DFT results

PBE+D3(BJ) gives MoSeTe (P-3m1) a hole effective mass mh* harmonically averaged over directions of 1.094 m0. PBE+D3(BJ) predicts that a neutral P vacancy (site 1 of 3) in Ga2NP (P3m1) (36-atom cell, from the pure elements) (remark: doubtful: it includes the strain energy of another functional's geometry) has a defect formation energy of 1.71 eV. PBE predicts that In₃AlGaAsSb₄ (Cm) has a volume per atom of 32.3 Å^3/atom. rigid-ion Morse (force field) gives Sn₂SiGeO₈ (Immm) a Voigt–Reuss–Hill shear modulus of 129.4 GPa, a Hill Young's modulus EH of 331.8 GPa, a highest phonon frequency at q = 0 for the cell used in the calculation of 939.5 cm^-1 and a formation energy referenced to the Cmmm phases of SnSiO₄ and SnGeO₄ of 7.380 meV atom⁻¹. EAM (force field) gives WMo₆ (C2/m) a Voigt–Reuss–Hill shear modulus of 129.2 GPa and a Hill Young's modulus EH of 335.4 GPa. LDA predicts that a neutral Ga monovacancy in ScZnGaO₄ (R3m) (pure-element reservoirs, 28-atom supercell) has a defect formation energy of 9.00 eV. SevenNet-l3i5 (machine-learned potential) gives BaCdPbO4 (I4mm) a highest phonon frequency at q = 0 for the cell used in the calculation of 624.5 cm^-1. PBEsol gives a neutral Se monovacancy in Zn₃S₂Se (P3m1) (24-site supercell) a calculated widest band gap in the vicinity of the Fermi level of 1.244 eV and a calculated occupied-unoccupied gap of 1.244 eV. PBEsol gives InGaAl₂N₄ (Pm) a volume per atom of 11.8 Å^3/atom. LDA predicts that Ga₂TeSe (P6₃mc) (remark: doubtful: it includes the strain energy of another functional's geometry) has a formation energy per atom of -0.42 eV atom⁻¹. PBE predicts that β-RuP₄ (0 0 1) (slab thickness = 4.7 Å) has a WF of 4.83 eV. MS2 gives a neutral S monovacancy (site 4 of 6) in Cd₅HgS₆ (Pm) (24-site supercell) a calculated widest band gap in the vicinity of the Fermi level of 1.652 eV and a calculated occupied-unoccupied gap of 1.652 eV. PET-OMat-S (machine-learned potential) gives neutral antisite Hf on the Co sublattice in HfCo₂ (Fd3̄m) (24-atom simulation cell, Hf-rich chemical potentials) a defect formation energy of 0.62 eV. GFN1-xTB (tight binding) predicts that ZrGeSi4N8 (Pm) has a volume per atom of 11.8 Å^3/atom. PBE+D3(BJ) predicts that Sb at the S position (site 1 of 2) in 3R-WS₂ (R3m) (doped with 12.5% antimony) (remark: doubtful) has a length of lattice vector c of 18.21 angstrom. revPBE gives a neutral Pb monovacancy (6-fold site) in Pb₃ZrTi₂O₉ (Pm) (pure-element reservoirs, 30-atom supercell) (remark: doubtful: it includes the strain energy of another functional's geometry) a defect formation energy of 3.14 eV. SCAN predicts that a sheet of Ge2CO2 (I-4m2) (2 layers) has a calculated lowest direct band-gap energy E_dir of 2.053 eV. PBE gives CaIrS₃ (Cmcm) a volume per atom of 18.9 Å^3/atom. HSE06@PBE gives a sheet of In4Se3S (Cm) (1 layer) a calculated lowest direct band-gap energy E_dir of 2.453 eV. PET-OMat-S (machine-learned potential) predicts that Cs₂PbSnI₅Cl (Pmmm) has a formation energy per atom of -1.17 eV atom⁻¹. PBEsol predicts that Sc₂TaNbO₈ (P2) has a formation energy per atom of -3.24 eV atom⁻¹. LDA predicts that ramsdellite MnO₂ (Pnma) (remark: not the ground state; doubtful: the gap is so narrow that the bands may be crossed or inverted) has a calculated energy band gap of 0.14 eV. In the lab, MnO2 (P42/mnm) shows a band gap of 0.26 eV (powder). PBE+D3(BJ) gives MgCdS₂ (112̄0) (P3m1) (slab thickness = 8.2 Å) a conduction band minimum below the vacuum level of 3.85 eV. rev-vdW-DF2 gives a two-dimensional structure of SnGeSe₂ (P2₁/m) (layer number N = 1) a formation energy per atom of -0.21 eV atom⁻¹.